First-principles data

- HgZnS2 [P3m1]: PBE volume 23 Å³/atom
- BaSrF2Cl2 [Imma]: SevenNet-l3i5+D3(BJ) (machine-learned potential) volume 22 Å³/atom
- ordered Ge₀.₆₂₅Si₀.₃₇₅ [#156]: PBE volume 22 Å³/atom
- AgLiBaGeSe₄ [#82]: MACE-MPA-0 (machine-learned potential) volume 27 Å³/atom
- hexagonal MoP: PBEsol volume 14 Å³/atom [measured: volume = 14.35 Å³/atom (diffraction)]
- ZnCd3Te3Se [R3m]: LDA volume 30 Å³/atom
- CaCrO4 [I41/amd]: MACE-MPA-0 (machine-learned potential) volume 14 Å³/atom [measured: volume = 13.89 Å³/atom (diffraction)]
- Cu₃Zn₂Sr [#191]: PBEsol volume 16 Å³/atom
- Sr2MgWO6 [I4/m]: SevenNet-0 (machine-learned potential) volume 13 Å³/atom
- AgLi₂P [#194]: PBE volume 16 Å³/atom
- MgCd3S4 [Pm-3m]: PBE volume 20 Å³/atom
- Ga₄In₂AsN₅ [#8]: PBE volume 15 Å³/atom
- CuAgSrSi [#160]: LDA volume 20 Å³/atom
- AlInYN₃ [#156]: PBEsol volume 12 Å³/atom
- ordered GaTe₀.₅Se₀.₅ [#186]: PET-OMat-S+D3(BJ) (machine-learned potential) volume 27 Å³/atom
- ordered ZnS₀.₅Se₀.₅ [#5]: Stillinger-Weber (force field) volume 21 Å³/atom